First-principles data

Task: estimate the TPSS result for cubic perovskite CsCaBr3 (Pm-3m).
Answer: computed lowest direct band-gap energy E_dir 5.058 eV

Task: estimate the PBE0 result for CuAu-ordered In0.5Ga0.5P.
Answer: computed lowest direct band-gap energy E_dir 2.261 eV
In the lab, In0.5Ga0.5P (alloy, F-43m) shows a band gap of 1.9 eV (295 K).

Task: estimate the GLLB-SC result for Ta3NbN4O4 (Cm) (-2% biaxial strain in the (100) plane).
Answer: computed lowest direct band-gap energy E_dir 4.020 eV

Q: What does DFT (LDA) give for Mg3ZnO4 (Pm-3m)?
A: The computed lowest direct band-gap energy E_dir is 3.438 eV.

Task: estimate the HSE06@PBE result for a two-dimensional crystal of Sb2S3 (uniaxial Δa/a0 = +4.8% at fixed transverse dimensions, with a the shortest lattice vector).
Answer: computed lowest direct band-gap energy E_dir 1.338 eV

Task: estimate the r2SCAN+rVV10 result for PtPdSe3S (P21) (+1.5% uniaxial strain along [010]).
Answer: computed lowest direct band-gap energy E_dir 0.674 eV

Task: estimate the DFT-PBEsol result for a two-dimensional crystal of W2MoTe2SSe3 (both in-plane lattice constants changed by +0.75%).
Answer: computed lowest direct band-gap energy E_dir 1.286 eV

Task: estimate the HSE03 result for Ba3ZrTi2O9 (P4/mmm) (under biaxial strain of +3% in the (100) plane).
Answer: computed lowest direct band-gap energy E_dir 3.078 eV

Q: What does DFT-r2SCAN give for a two-dimensional crystal of BiSbS3?
A: The computed lowest direct band-gap energy E_dir is 1.461 eV.

Task: estimate the HSEsol result for ScGe2SbTe5 (P3m1) (under biaxial strain of +1% in the (0001) plane).
Answer: computed lowest direct band-gap energy E_dir 0.655 eV

Q: What does DFT (LDA) give for YScGa2N4 (R-3m)?
A: The computed lowest direct band-gap energy E_dir is 1.782 eV.

Task: estimate the DFT-PBEsol result for HfO2 (C2/m).
Answer: computed lowest direct band-gap energy E_dir 5.050 eV
In the lab, HfO2 (phase not stated) shows a smallest direct gap of 5.9 eV.

Q: What does PBE+D3(BJ) give for ordered In0.5Ga0.5N (Cm) (uniaxially strained by -1% along [001])?
A: The computed lowest direct band-gap energy E_dir is 0.522 eV.
Experiment gives In0.5Ga0.5N (alloy, wurtzite, P63mc) a band gap of 1.75 eV (film, 295 K, optical absorption).

Task: estimate the GW (G₀W₀@PBE) result for ordered In0.5Al0.5N (P3m1) (under biaxial strain of +1% in the (0001) plane).
Answer: computed lowest direct band-gap energy E_dir 1.815 eV
In experiments on In0.5Al0.5N (alloy, wurtzite, P63mc), the optical gap is 2.56 eV (film, sputtered on sapphire, degenerate n-type 10^20-10^21 cm-3, Burstein-Moss shifted).

Task: estimate the DFT (LDA) result for ScAlO3 (R3c) (+1.6% (0001) biaxial strain, out-of-plane dimension fixed).
Answer: computed lowest direct band-gap energy E_dir 4.763 eV

Task: estimate the DFT-HSE06 result for a two-dimensional crystal of PTeAsSe2 (remark: doubtful: the step to a band edge, which was taken from another method's bands, may not hold here).
Answer: computed lowest direct band-gap energy E_dir 0.689 eV

Task: estimate the WC result for LaScAl2O6 (R32).
Answer: computed lowest direct band-gap energy E_dir 3.856 eV

Q: What does GW (G₀W₀@LDA) give for cubic WO3 (uniaxially strained by -1% along [001])?
A: The computed lowest direct band-gap energy E_dir is 2.397 eV.
Measurements on unstrained WO3 (P21/c) find a smallest direct gap of 3.5 eV (direct optical gap, photoelectrochemical).

Task: estimate the DFT-PBEsol result for InP (+2.4% (001) biaxial strain, out-of-plane dimension fixed).
Answer: computed lowest direct band-gap energy E_dir 0.242 eV
When InP (F-43m) is measured, the band gap is 1.3 eV (p-type).

Q: What does DFT (LDA) give for K5LiSe3 (P-62m)?
A: The computed lowest direct band-gap energy E_dir is 1.223 eV.

Q: What does PBEsol0 give for ordered AlAs0.5Sb0.5 (P-4m2) (under biaxial strain of +3% in the (001) plane)?
A: The computed lowest direct band-gap energy E_dir is 1.771 eV.

Task: estimate the DFT-HSE06 result for AgCuCl2 (P3m1) (under biaxial strain of +2.4% in the (0001) plane).
Answer: computed lowest direct band-gap energy E_dir 2.094 eV

Q: What does DFT-PBEsol give for a two-dimensional crystal of HfSnS4 (using the TiSnS4 cell parameters) (remark: doubtful: the gap is so narrow that the bands may be crossed or inverted)?
A: The computed lowest direct band-gap energy E_dir is 1.018 eV.

Q: What does DFT (LDA) give for Mg2PCl (R3m) (+2.4% biaxial strain in the (0001) plane) (remark: doubtful: the gap is so narrow that the bands may be crossed or inverted)?
A: The computed lowest direct band-gap energy E_dir is 0.095 eV.

Q: What does DFT-HSE06 give for Mg3SeTe2 (P3m1)?
A: The computed lowest direct band-gap energy E_dir is 2.734 eV.

Q: What does HSE06@PBE give for LiTlCl3 (Fm-3m) (remark: doubtful: differences from other cells or methods may come from unequal k-meshes, smearings or other settings)?
A: The computed lowest direct band-gap energy E_dir is 2.106 eV.

Task: estimate the DFT-HSE06 result for a two-dimensional crystal of TiSSe (using the ZrSSe cell parameters).
Answer: computed lowest direct band-gap energy E_dir 0.989 eV

Task: estimate the HSE03 result for ordered YSc0.5Ga0.5N2 (R3m) (using the Y2ScInN4 cell parameters).
Answer: computed lowest direct band-gap energy E_dir 2.267 eV

Q: What does DFT-PBEsol give for Ba2ZnO3 (C2/c)?
A: The computed lowest direct band-gap energy E_dir is 2.898 eV.

Task: estimate the LDA (VWN) result for cubic perovskite CsCdBr3.
Answer: computed lowest direct band-gap energy E_dir 0.843 eV
Experimentally, CsCdBr3 (P63/mmc) has an optical gap of 4.1 eV (experimental value quoted from earlier work).

Q: What does DFT-PBE give for ordered AgCl0.5Br0.5 (R-3m) (+3% (0001) biaxial strain, out-of-plane dimension fixed)?
A: The computed lowest direct band-gap energy E_dir is 0.781 eV.

Q: What does PBE+D3(BJ) give for ordered CdSe0.25Te0.75 (P3m1) (under biaxial strain of +2% in the (0001) plane)?
A: The computed lowest direct band-gap energy E_dir is 0.353 eV.